Within DFT-r2SCAN, BaSnN₃ (barium tin nitride) [Pm3̄m] (at 3 GPa) is found to have a lowest optical phonon at the zone centre (negative if imaginary) of 131.4 cm⁻¹. Within PET-OMat-S (machine-learned potential), TiWTe8 [P422] (remark: without LO-TO splitting) is found to have a top optical phonon of 240 cm-1. Within PET-MAD-S 1.6 (machine-learned potential), ordered W₀.₅Mo₀.₅Pt [Pm] (+3% uniaxial strain along [001]) is found to have a volume of 15.5 Å³/atom. Within PET-OMAD-S (machine-learned potential), rock-salt lithium chloride (remark: doubtful: it includes the strain energy of another functional's geometry) is found to have an energy relative to the I4/mmm structure of -58.75 meV/atom. Within PET-OMat-S (machine-learned potential), ScCdSi (scandium cadmium silicide) [P6̄m2] is found to have a shear modulus (Hill average) of 23.92 GPa, a Young's modulus (Hill average) of 64.59 GPa, an elastic constant C11 of 98.85 GPa, an elastic constant C12 of 76.59 GPa, an elastic constant C13 of 53.35 GPa and an elastic constant C33 of 90.19 GPa. Within rVV10, WZr₃Te₈ (tungsten zirconium telluride) [P6̄m2] (remark: without LO-TO splitting) is found to have a top optical phonon of 219 cm-1. V₃TaNb₂C₆ (vanadium tantalum niobium carbide) [P6̄] was studied in DFT-PBE, where its volume equals 11.4 Å³/atom. Within DFT (LDA), cadmium silicon arsenide [P3m1] (at 1 GPa) is found to have a change in volume of -1.588 %. Within DFT-PBE, C₃Si [Imm2] (on the lattice of GeC3) is found to have a calculated band gap of 0.61 eV. SeTe [P4/mmm] was studied in DFT-PBEsol, where its lattice constant a equals 4.092 Å, its lattice constant c equals 3.170 Å, its density equals 6.463 g/cm³ and its mean distance to the nearest neighbour equals 2.893 Å. Within AM05, boron nitride [P6̄m2] is found to have a volume of 5.8 Å³/atom. Measurements on BN (F-43m) find a volume of 5.91 Å³/atom (diffraction). Within MACE-MPA-0 (machine-learned potential), HfZr₂TiO₈ (hafnium zirconium titanium oxide) [P4̄m2] (at 4 GPa) is found to have a volume of 11.0 Å³/atom. Within DFT-PBE, B1 lithium hydride is found to have a volume of 8.0 Å³/atom. As measured, it has a volume of 8.16 Å³/atom (diffraction). V₂Ru₂O₇ (vanadium ruthenium oxide) [Fd3̄m] was studied in PBE+U, where its volume equals 10.6 Å³/atom. Within DFT-PBE, FeBr2 [P42/mnm] (remark: not the ground state) is found to have a net moment of 1.33 μB/atom. Measurements on FeBr2 (P-3m1) find a saturation moment per atom of 1.416 μB (in a saturating field, 4.2 K, magnetization above the metamagnetic transition at 3.15 T). Within SCAN, SnPbBr₄ (tin lead bromide) [P2/m] (+1.8% shear strain between [010] and [001]) is found to have a hole mass (harmonic mean over directions) of 0.952 m_e. InGaAl₂O₆ (indium gallium aluminum oxide) [Cm] (+0.5% biaxial strain in the (001) plane) was studied in DFT (LDA), where its longest distance from O to its first shell of neighbours equals 2.067 Å and its strain normal to the (001) plane equals -0.460 %. Within PET-OMAD-S (machine-learned potential), Ga5P2As3 [R3m] (-3% biaxial strain in the (0001) plane) is found to have an energy relative to the unstrained cell of 20.63 meV/atom and a mean in-plane stress, positive in tension of -5.324 GPa. Within DFT-PBEsol, Ba₂LaTaO₆ (barium lanthanum tantalum oxide) [C2/m] (+2% biaxial strain in the (001) plane, other dimensions held) is found to have a mean distance to the nearest neighbour of 2.196 Å, a shortest distance from O to its first shell of neighbours of 2.018 Å and a longest distance from O to its first shell of neighbours of 2.021 Å. phenacite-type germanium nitride was studied in HSE06@PBE, where its calculated smallest direct gap equals 3.264 eV. HfZrVTe₆ (hafnium zirconium vanadium telluride) [P3m1] (+3% uniaxial strain along [1-100]) was studied in DFT-PBE, where its net moment equals 0.15 μB/atom. BaSrZr₂O₆ (barium strontium zirconium oxide) [R3m] was studied in HSE03, where its calculated band gap equals 4.70 eV. Within DFT-PBE, intermetallic MnAu₃ [Cmmm] (remark: not the ground state; doubtful: it includes the strain energy of another functional's geometry) is found to have an energy of formation of 0.06 eV/atom. cubic perovskite cesium cadmium fluoride [Pm3̄m] (+2% biaxial strain in the (111) plane) was studied in DFT (LDA) (remark: doubtful), where its hole mass (harmonic mean over directions) equals 1.015 m_e. ZrGeSi [C2/c] was studied in PET-OMat-S (machine-learned potential), where its energy of formation equals -0.55 eV/atom. AlB₂Sb₃ [P3m1] was studied in SCAN (remark: doubtful), where its density of states within about 0.4 eV of the Fermi level equals 0.098 states/eV per atom. Within DFT (LDA), ordered In₀.₇₅Ga₀.₂₅Se [P3m1] (remark: doubtful: it includes the strain energy of another functional's geometry) is found to have an energy of formation of -0.50 eV/atom. Within DFT-PBEsol, lead scandium tantalate [P4/mmm] is found to have a volume of 13.3 Å³/atom. CoPtNi₂Si₄ (cobalt platinum nickel silicide) [Pm] (-1% biaxial strain in the (001) plane) was studied in DFT-PBEsol, where its density of states within about 0.2 eV of the Fermi level equals 0.289 states/eV per atom, its energy relative to the unstrained cell equals 2.693 meV/atom and its mean in-plane stress, positive in tension equals -3.464 GPa. Within DFT-PBEsol, C₇Si₆Sn [R3m] (+1.2% uniaxial strain along [0001]) is found to have a calculated band gap of 0.38 eV. A sheet of Sn3Se5S (+2% biaxial strain in its plane) was studied in DFT (LDA), where its hole mass (harmonic mean over directions) equals 0.429 m_e. Within MACE-MPA-0+D3(BJ) (machine-learned potential), Mg2Zn4SSe5 [P3m1] (-0.8% biaxial strain in the (0001) plane) is found to have a volume of 23.1 Å³/atom.